## Ag [Fm-3m, no. 225]
PBEsol results
K0: 119 GPa
expt.: bulk modulus 102 GPa (cubic, 298 K, adiabatic)

## Sc₄ZrFe₅ [P4/mmm, no. 123], pressurized to 6 GPa
r2SCAN results
remark: doubtful
spin polarisation near the Fermi level: -48.49 %

## tetrataenite (NiFe), strained +2.25% in shear between [001] and [100]
EAM (force field) results
elastic strain energy: 5.398 meV per atom
shear stress component: 7.433 GPa

## Co4Pd3 [I4/mmm]
r2SCAN results
magnetic moment per atom: 1.21 μ_B/atom

## ScAg2O4 [I41/a], +2% biaxial strain in the (001) plane
PBEsol results
atomic volume: 11.6 Å3/atom

## C4H6 [C2/m], -0.75% biaxial strain in the (001) plane
HISS results
computed lowest direct band-gap energy E_dir: 6.848 eV

## Y₂Ni₃ZnGe₄ [P-4m2, no. 115]
r²SCAN+rVV10 results
atomic volume: 16.1 Å3/atom

## Sr10N4SeS3 [P1], -2% biaxial strain in the (010) plane
HSE06 results
atomic volume: 24.7 Å3/atom

## SbSe2 [C2/m], started as C2/m
SCAN0 results
computed bandgap: 1.90 eV

## Mo₂VReS₈ [Imm2, no. 44], -1.2% equibiaxial strain in (010)
r²SCAN+rVV10 results
remark: doubtful
average electron effective mass: 0.67 m₀

## Ti2ZnN [P63/mmc]
PBEsol results
atomic volume: 12.8 Å3/atom

## CrCoF₆ [R-3, no. 148]
r²SCAN+rVV10 results
remark: doubtful: the run may have ended in a false, metastable or unconverged electronic or spin state
density of states N(E) averaged over approximately EF ± 0.2 eV: 0.631 states/eV per atom
spin polarisation near the Fermi level: -100 %

## CaCrIrGe₂ [I-4m2, no. 119]
LDA results
μ_orb of the most magnetic element: 0.090 μB
polycrystalline Poisson's ratio ν (Hill average): 0.304
polycrystalline longitudinal elastic wave velocity vl: 4.761 km s⁻¹
transverse acoustic velocity vT in polycrystalline form: 2.525 km s⁻¹
Debye temperature derived from elastic moduli: 326.9 K

## FeWCl₇ [P1, no. 1]
HSE06+D3(BJ) results
maximum local spin moment: 3.564 μB

## Nb2Ag [Fmmm], on the lattice of Mo2Ag
PBEsol results
density of states N(E) averaged over approximately EF ± 0.2 eV: 0.570 states/eV per atom
mean carrier speed at the Fermi energy: 5.345 10⁵ m/s

## Cu₆Sn [R-3m, no. 166], in the unit cell of Cu₆Ge
PBEsol results
computed bandgap: 0.00 eV

## C₂₉H₂₃OP [Cc, no. 9], pressurized to 2 GPa
rVV10 results
a: 15.28 Å
lattice parameter b: 9.145 Å
c: 14.64 Å
mass per unit volume: 1.427 g/cm³
mean nearest-neighbour distance: 1.148 Å
smallest first-neighbour distance of oxygen: 1.513 Å
expt.: C29H23OP (Cc): a = 15.88, b = 9.954, c = 15.133 Å (single crystal, 273 K, single-crystal X-ray diffraction, on the paper's own axes)

## Hf3Nb3Ru4Ir2 [P4/mmm]
SevenNet-l3i5 (machine-learned potential) results
E_f: -0.53 eV per atom

## ordered Fe₃Ga₀.₅In₀.₅ [P4/mmm, no. 123]
HSE06 results
remark: doubtful: it relaxed to a cell whose proportions differ from the given one's by over 8%
atomic volume: 13.8 Å3/atom

## KNaCdSnS₄ [I-4, no. 82], strained +1.5% in shear between [100] and [001]
PET-OMat-S (machine-learned potential) results
elastic strain energy: 0.257 meV per atom
shear stress component: 0.193 GPa

## Ga₂F₃ [C2/m, no. 12], pressurized to 16 GPa
PBEsol0 results
computed lowest direct band-gap energy E_dir: 4.091 eV

## FeAl [R-3m, no. 166]
WC results
remark: not the ground state
magnetic moment per atom: 1.01 μ_B/atom

## Ba₄Sn₂As₅ [P2/m, no. 10]
HSE06 results
computed bandgap: 0.00 eV

## Ni7Hg [Fm-3m]
r2SCAN results
remark: doubtful
atomic volume: 11.8 Å3/atom